Crystal, Symmetry, System, Functional, Remark, Maximum zone-center phonon frequency (no LO-TO splitting) [cm^-1], experimental value
copper indium telluride (CuInTe₂), #166, -, PET-MAD-S 1.6 (machine-learned potential), without LO-TO splitting, 145, -
cerium hexaboride (CeB₆), #221, +1% uniaxial strain along [111], PBE, without LO-TO splitting, 1294, "unstrained CeB6 (Pm-3m): highest zone-centre phonon = 1271 cm⁻¹ (single crystal, 300 K, Raman scattering)"
TaAu₇ intermetallic, #229, -, EAM (force field), without LO-TO splitting, 124, -
HgZnSe₂ (mercury zinc selenide), #156, -, SevenNet-0 (machine-learned potential), without LO-TO splitting, 202, -
Hf₃MoC₄ (hafnium molybdenum carbide), #166, -, PET-MAD-S 1.6 (machine-learned potential), without LO-TO splitting, 681, -
WC-type tantalum nitride, -, "+2.4% uniaxial strain along [1-100], other dimensions held", MACE-MPA-0 (machine-learned potential), without LO-TO splitting, 415, -
Nb₂Zr₃N₅ (niobium zirconium nitride), #166, -, PET-OMAD-S (machine-learned potential), without LO-TO splitting, 551, -
BAl₂As₂Sb, #44, -, PBEsol, without LO-TO splitting, 589, -